Calculated properties

[r2SCAN] NiHgF6 [R-3, rhombohedral]: bulk elastic modulus = 42 GPa
[TASK] B6NP4As [P3m1]: calculated bandgap energy = 0.5 eV
[PET-OMat-S (machine-learned potential)] CoPd3GeSi3 [Pm, monoclinic]: bulk elastic modulus = 146 GPa
[vdW-DF-cx] Ag3SCl2 [Immm]: volume = 20 Å³/atom
[PBEsol] RuAgF6 [P-31c, trigonal], under 20 GPa pressure: maximum atom-resolved spin moment = 1.496 μB
[HSE06+D3(BJ)] sulfur [P21/c, monoclinic], -3.6% biaxial strain in (100), no Poisson relaxation: calculated bandgap energy = 3.2 eV; vs experiment: unstrained S (Fddd): band gap 2.6 eV (300 K)
[SevenNet-l3i5 (machine-learned potential)] HfPtSi [P-62m, hexagonal]: C44 = 65.18 GPa, ν_H = 0.359, longitudinal sound velocity v_l (polycrystalline) = 4.437 km s⁻¹, S-wave velocity of the polycrystalline material = 2.082 km s⁻¹, Debye characteristic temperature from elastic data = 275.1 K
[PBEsol] alpha-tungsten trioxide [P4/ncc, tetragonal], +1.2% strain applied along the [100] axis (remark: doubtful): directionally averaged hole effective mass (harmonic mean) = 1.661 m_0
[MACE-MPA-0 (machine-learned potential)] PbAl2ZrO6 [P4/mmm, tetragonal]: formation energy from the elements = -2.6 eV atom⁻¹
[rVV10] C8H8O2Te2 [P-1, triclinic], +0.5% equibiaxial strain in (001): volume = 12 Å³/atom
[PBEsol] TaMoIr2Co4 [Cmmm, orthorhombic]: formation energy from the elements = -0.3 eV atom⁻¹
[HSE06+D3] Ge2H6Cl5SeTa [Cmc21]: volume = 22 Å³/atom
[HSE06] FePd8Cu2 [C2/m, monoclinic] (remark: doubtful: it includes the strain energy of another functional's geometry): formation energy from the elements = -0.2 eV atom⁻¹
[MVS] PbGe3Se6 [Pm], +6.75% shear strain between [100] and [010]: density of electronic states g(E) within roughly 0.2 eV on either side of the Fermi level = 0.269 states/eV per atom
[r2SCAN] CrPt2Al [P4/mmm, tetragonal]: bulk elastic modulus = 198 GPa
[r2SCAN+D3(BJ)-ATM] W3VS6Se2 [P3m1, trigonal], under 4 GPa pressure: volume = 17 Å³/atom
[DD-RSH-CAM] Ba3SnO5 [P-43m], on the lattice of Ba3GeO5: calculated direct gap E_g,dir = 3.868 eV
[DSH] B2ClBr5 [Pm], at 4 GPa: calculated direct gap E_g,dir = 6.022 eV
[HSEsol] cubic ZrO2 [Fm-3m]: calculated direct gap E_g,dir = 5.414 eV; vs experiment: ZrO2 (monoclinic, P21/c): smallest direct gap 5.3 eV (electron energy loss spectroscopy)
[OFR2] Y2HfTiZn12 [P-6m2] (remark: doubtful: it includes the strain energy of another functional's geometry): formation energy from the elements = -0.2 eV atom⁻¹
[optB88-vdW] TaPtS2Se2 [P2/m, monoclinic], under 2 GPa pressure: density of electronic states g(E) within roughly 0.2 eV on either side of the Fermi level = 0.535 states/eV per atom
[AK13] Ag3InP2O8 [C2/m, monoclinic], +3% biaxial strain in (001), no Poisson relaxation: CBM effective mass = 0.50 m_0
[LDA] Ta2V3W [R-3m, rhombohedral] (remark: doubtful: the average over energy may be far from the value at the Fermi level itself, and can even change the other way): density of electronic states g(E) within roughly 0.2 eV on either side of the Fermi level = 0.562 states/eV per atom
[AM05] Nb2Mo5 [R-3m, rhombohedral]: calculated bandgap energy = 0.0 eV
[PBEsol] HgCd5S4Te2 [P3m1]: volume = 28 Å³/atom
[r2SCAN] Ag5Mn2Sb [I4/mmm, tetragonal], lattice fixed to that of Pd5Mn2Sb: magnetic moment per atom = 0.0 Bohr magnetons per atom
[HSE06] KNa2YCl6 [R3, rhombohedral], -1.5% equibiaxial strain in (0001): lattice parameter a = 7.047 Å, unit cell dimension c = 19.80 Å, ρ = 2.263 g/cm^3, avg. NN distance r_NN = 2.710 Å, shortest Y–neighbor distance in the first coordination shell = 2.643 Å, distance from Y to its farthest first-shell neighbor = 2.645 Å
[SevenNet-0+D3(BJ) (machine-learned potential)] WMo3S6Se2 [Imm2, orthorhombic]: arithmetic mean of the Voigt and Reuss shear moduli = 26.73 GPa, Hill Young's modulus E_H = 69.46 GPa, ν_H = 0.299
[BLYP] Mg4CdSnS6 [P2/m, monoclinic]: CBM effective mass = 0.32 m_0
[GW (G0W0@r2SCAN)] barium hexafluorostannate [Fm-3m, cubic], +0.8% equibiaxial strain in (111): calculated bandgap energy = 10.4 eV
[r2SCAN] ordered In0.5Al0.5Sb [Cm, monoclinic]: density of electronic states g(E) within roughly 0.2 eV on either side of the Fermi level = 0.397 states/eV per atom, mean magnitude of the group velocity on the Fermi surface = 9.170 10⁵ m/s
[OFR2] YLuAl2O6 [P4/mmm]: CBM effective mass = 0.46 m_0